DFT results

PdTeO3 (P21/m, no. 11), +0.5% (001) biaxial strain
functional: rMGGAC
calculated Eg (direct): 1.358 eV

M'-type YTaO4, ε_biax = +2% in the (100) plane, all other strains zero
functional: HSE06 hybrid DFT
calculated Eg (direct): 6.049 eV
observed: unstrained YTaO4 (C2/c): band gap = 5.0 eV (transmittance)

BaSrTe2 (P4/mmm), +1% uniaxial strain along [001]
functional: r2SCAN meta-GGA
calculated Eg (direct): 2.061 eV

TlInSeCl6 (I-4, no. 82), lattice parameters set to TlInSeBr6 values
functional: DFT (PBEsol)
calculated Eg (direct): 2.601 eV

LuSeF (P4/nmm)
functional: HSE06 hybrid DFT
calculated Eg (direct): 1.964 eV

InAlS3 (C2/m, no. 12)
functional: RS-DDH
calculated Eg (direct): 2.818 eV

Ba2Ag2SeTeCl2 (P4mm)
functional: DFT (PBEsol)
calculated Eg (direct): 1.519 eV

InGa2AlSb4 (P-42m, no. 111)
functional: PBEsol+D3(BJ)
remark: doubtful: the gap is so narrow that the bands may be crossed or inverted
calculated Eg (direct): 0.023 eV

CuAgCdSnS2Te2 (C2, no. 5)
functional: HISS
calculated Eg (direct): 0.970 eV

In3BN3P (P3m1, no. 156), +1% (11-20) biaxial strain
functional: HISS
calculated Eg (direct): 0.544 eV
strain energy per atom: 2.992 meV per atom
mean in-plane stress (negative in compression): 3.272 GPa

In2GaP3 (I-4m2, no. 119)
functional: r2SCANh
calculated Eg (direct): 1.730 eV

4H-SiC
functional: ωB97X
calculated Eg (direct): 9.577 eV
observed: SiC (cubic, F-43m): smallest direct gap = 6.0 eV (300 K)

pyrite-type GeN2
functional: HSE06 hybrid DFT
calculated Eg (direct): 4.397 eV

Li2InGaSe4 (I-4), +3% uniaxial strain along [001], other dimensions held
functional: HSE06 hybrid DFT
calculated Eg (direct): 2.775 eV

scheelite SrWO4 (I41/a), +1.5% uniaxial strain along [110], other dimensions held
functional: HSE06 hybrid DFT
calculated Eg (direct): 6.049 eV

wurtzite GaAs, +6.75% [0001]/[11-20] shear strain
functional: mBJ
calculated Eg (direct): 1.280 eV
observed: unstrained GaAs (sphalerite, F-43m): band gap = 1.43 eV (at Γ)

Rb2YScSe4 (P2/m, no. 10), under uniaxial strain of +2.4% in the [001] direction
functional: DFT-LDA
calculated Eg (direct): 1.408 eV

NaSe (Cmce)
functional: r2SCAN meta-GGA
remark: doubtful: it relaxed to a cell whose proportions differ from the given one's by over 8%
calculated Eg (direct): 1.531 eV

CaC2-type BaO2
functional: GW (G0W0 from HSE06)
calculated Eg (direct): 4.466 eV

HgCd4STe4 (R3m), +1.6% biaxial strain in the (0001) plane, other dimensions held
functional: HSE06 hybrid DFT
calculated Eg (direct): 0.707 eV
strain energy per atom: 5.005 meV per atom
mean in-plane stress (negative in compression): 1.456 GPa

Mg2ZnO3 (Cmcm)
functional: PBE0
calculated Eg (direct): 5.194 eV

NaCuHgSnSe4 (I-4, no. 82), -1.2% (110) biaxial strain
functional: HSE06 hybrid DFT
calculated Eg (direct): 0.985 eV
strain energy per atom: 2.127 meV per atom
mean in-plane stress (negative in compression): -1.008 GPa

In2Ga3N5 (I-4m2)
functional: r2SCAN+SOC
calculated Eg (direct): 0.861 eV
observed: In2Ga3N5 (alloy, P63mc): band gap = 2.05 eV (film, optical transmission)

Sr2LuPO6 (Fm-3m, no. 225), initial structure: C2/m
functional: DD-RSH-CAM
calculated Eg (direct): 8.333 eV

SrSnS2 (P4/mmm, no. 123), lattice parameters set to CaSnS2 values
functional: TASK
remark: doubtful: the gap is so narrow that the bands may be crossed or inverted
calculated Eg (direct): 0.134 eV

MoSiGe (P3212, no. 153), +0.75% (0001) biaxial strain
functional: HSE06 hybrid DFT
calculated Eg (direct): 0.900 eV
strain energy per atom: 1.911 meV per atom
mean in-plane stress (negative in compression): 2.866 GPa

rock-salt YN (Fm-3m, no. 225), +3.6% [001]/[110] shear strain
functional: HSE06 hybrid DFT
calculated Eg (direct): 1.450 eV
strain energy per atom: 8.006 meV per atom
shearing stress (τ): 4.900 GPa
observed: unstrained YN (Fm-3m): smallest direct gap = 1.45 eV (powder, optical absorption edge)

Pb3Nb2O8 (R-3m, no. 166), lattice parameters set to Ba3Nb2O8 values
functional: GW (G0W0 from HSE06)
calculated Eg (direct): 4.721 eV

BaSbO3 (R-3, no. 148), -1.5% (11-20) biaxial strain
functional: GW (G0W0 from r2SCAN)
calculated Eg (direct): 2.926 eV
observed: unstrained BaSbO3 (breathing-distorted cubic perovskite, Fm-3m): smallest direct gap = 2.54 eV (powder, 300 K, diffuse reflectance spectroscopy)

ordered Mg0.75Zn0.25O (C2/m, no. 12)
functional: DFT-LDA
calculated Eg (direct): 3.555 eV

BiNbO4 (Cmc21, no. 36), -1% (001) biaxial strain
functional: DFT-LDA
calculated Eg (direct): 2.752 eV
observed: unstrained BiNbO4 (P-1): band gap = 3.36 eV (powder, diffuse reflectance)

LiAgGa2S4 (I-42m, no. 121)
functional: GW (G0W0 from r2SCAN)
calculated Eg (direct): 2.932 eV